DFT results

TM run on RhCuAl2 (space group P63mc) finished: computed band gap = 0.0 eV
HSE run on Al2PAs (space group P3m1), -2.4% biaxial strain in the (0001) plane finished: computed band gap = 2.2 eV
HSE run on ordered LiBr0.2I0.8 (space group I4/mmm) finished: computed band gap = 5.3 eV
SCAN run on RbHgAlF6 (space group P312), cell parameters taken from RbHgGaF6 finished: computed band gap = 3.6 eV
HSE run on CdMg2Te3 (space group Imm2) finished: computed band gap = 2.7 eV
AM05 run on Y6AlCr2N3 (space group C2/m) (remark: not the ground state) finished: computed band gap = 0.0 eV
HSE12s run on Cu3Au-type MnNi3, uniaxial [110] strain of +2% (remark: doubtful: the cell isn't fully relaxed) finished: computed band gap = 0.0 eV; vs lab value: unstrained MnNi3 (ordered fcc, Pm-3m): band gap = 0 eV (metallic, no gap)
PBEsol+U+D3(BJ)-ATM run on Mg6ZrO8 (space group Fm-3m) finished: computed band gap = 4.5 eV
LDA run on SiGeS4 (space group P21) finished: computed band gap = 2.4 eV
rSCAN run on BaSiCl4F2 (space group I4/mmm) finished: computed band gap = 4.6 eV
HSE run on ordered Ba0.25Ca0.75Ge2 (space group R32), uniaxial [0001] strain of -1.5% finished: computed band gap = 0.0 eV
HSE run on CsLiGeF6 (space group P312) finished: computed band gap = 8.5 eV
GGA-PBEsol run on orthorhombic germanium(II) telluride finished: computed band gap = 0.0 eV; vs lab value: GeTe (distorted rock salt, R3m): band gap = 0.6 eV
HSE run on Mg3Be3Se4Te2 (space group P3m1), on the lattice of Cd3Be3Se4Te2 finished: computed band gap = 2.1 eV
HSE run on HfS (space group P63mc) (remark: doubtful) finished: computed band gap = 0.3 eV
HSE run on Ta2O5 (space group Cmmm), +2.4% biaxial strain in the (010) plane finished: computed band gap = 3.4 eV; vs lab value: Ta2O5 (phase not stated): band gap = 4.0 eV (n-type)
HSEsol run on InBi (space group P4/nmm), +2.25% shear strain between [100] and [001] finished: computed band gap = 0.0 eV
HSE run on CaYIr2Ga (space group Imm2), [001]–[100] shear strain: +4.5% finished: computed band gap = 0.0 eV
HSE run on In5Ga2P5As2 (space group R3m) finished: computed band gap = 0.9 eV
HSEsol run on H2AlI5 (space group P1) finished: computed band gap = 4.5 eV
B3PW91 run on CaTiSiO5 (space group C2/c) finished: computed band gap = 5.0 eV
r²SCAN run on Ti2PdCoZn2In2 (space group P-4m2) finished: computed band gap = 0.0 eV
GLLB-SC run on ordered ZnS0.5Te0.5 (space group P3m1), uniaxial [0001] strain of -1.5% finished: computed band gap = 0.9 eV; vs lab value: unstrained ZnS0.5Te0.5 (alloy): band gap = 2.36 eV
r2SCAN+SOC run on ordered Ca0.2Sr0.8 (space group R-3m) finished: computed band gap = 0.0 eV
GGA-PBEsol run on Y2S2Te (space group P-3m1) finished: computed band gap = 1.5 eV
GGA-PBEsol run on ScZrCoZn (space group P4mm), +3% shear strain between [001] and [100] finished: computed band gap = 0.0 eV
HSE run on Ti2Pd3Ag (space group P4mm) finished: computed band gap = 0.0 eV
HSE run on ordered Sr0.25Ca0.75S (space group P4/mmm) finished: computed band gap = 3.4 eV
HSE run on Ge2P2Te5 (space group P-3m1) finished: computed band gap = 0.4 eV
evGW0@r2SCAN run on BeHg3S4 (space group I-42m), ε_biax = +1% in the (001) plane, all other strains zero finished: computed band gap = 1.3 eV
HSE run on Hf3Zn2Ga (space group P-3m1) finished: computed band gap = 0.0 eV
LDA run on ordered ZnW0.5Mo0.5N2 (space group P-6m2) finished: computed band gap = 0.2 eV